| compound | space group | system | theory | remark | net moment [μB per atom] | observed |
|---|---|---|---|---|---|---|
| chromium orthoniobate (CrNbO$_4$) | I-4m2, tetragonal | under biaxial strain of +1% in the (110) plane, other dimensions fixed | GGA-PBEsol | - | 0.49 | - |
| Bi$_2$MnFeO$_6$ | P4/mmm, tetragonal | pressurized to 16 GPa | GGA-PBE | - | 0.58 | - |
| Pd$_2$Ni$_3$ | Immm, orthorhombic | magnetic moments reversed on every other (110) plane | LDA | - | 0.00 | - |
| FeHfNb$_2$O$_8$ | P2, monoclinic | - | r²SCAN | - | 0.33 | - |
| TiCrO$_4$ | Pmn2$_1$, orthorhombic | - | GGA-PBEsol | - | 0.33 | - |
| BiFeSe$_3$ | R3m, rhombohedral | - | RPBE | - | 0.58 | - |
| VSSe | - | isolated sheet | GGA-PBEsol | - | 0.29 | - |
| Na$_2$CaCo$_2$F$_8$ | R-3m, rhombohedral | - | PBE+U | - | 0.46 | - |
| VSnSe$_4$ | - | isolated sheet, uniaxial strain of +1% in the sheet plane, transverse to the shortest primitive vector | GGA-PBEsol | doubtful | 0.11 | - |
| TiCrN$_2$ | P-3m1, trigonal | +1% (0001) biaxial strain | GGA-PBEsol | - | 0.56 | - |
| CsKMnF$_4$ | P4/mmm, tetragonal | - | PBE+U | - | 0.00 | - |
| TiYO$_3$ | P3m1, trigonal | - | revPBE | - | 0.20 | TiYO3 (Pnma): saturation moment per atom = 0.166 μB (single crystal) |
| MnVO$_4$ | P2$_1$/c, monoclinic | +1.6% (010) biaxial strain | GGA-PBE | - | 0.67 | - |
| gadolinium oxide bromide (GdOBr) | P4/nmm, tetragonal | -1% (001) biaxial strain | PBE+D3(BJ) | - | 2.33 | - |
| LaFe$_3$Sn$_2$ | P6/mmm, hexagonal | +1.6% (0001) biaxial strain | WC | - | 1.06 | - |
| PtNi | R-3m, rhombohedral | - | BLYP | - | 0.50 | PtNi (disordered, Fm-3m): saturation moment per atom = 0.25 μB (disordered, vibrating sample magnetometer) |
| L21 MnNi$_2$Si | - | - | GGA-PBE | - | 0.94 | - |
| CaMnF$_4$ | I4/mcm, tetragonal | - | r²SCAN | - | 0.00 | - |
| silver iron oxide (AgFeO$_2$) | R-3m, rhombohedral | - | GGA-PBE | - | 0.26 | - |
| Fe$_3$CoPdAu | Amm2, orthorhombic | using the Fe$_3$CoPdNi cell parameters | r²SCAN | - | 1.75 | - |
| Fe2CoPdNi4 | C2/m | +1.5% uniaxial strain along [010] | LAK | - | 1.43 | - |
| Co2NiAg2CuAl6 | Pmm2 | - | r²SCAN | - | 0.13 | - |
| ZrVSe$_2$Te$_2$ | - | isolated sheet | r²SCAN | doubtful | 0.24 | - |
| Mn$_2$SeTe | P-6m2, hexagonal | -3.6% uniaxial deformation along [0001] | AM05 | - | 0.00 | - |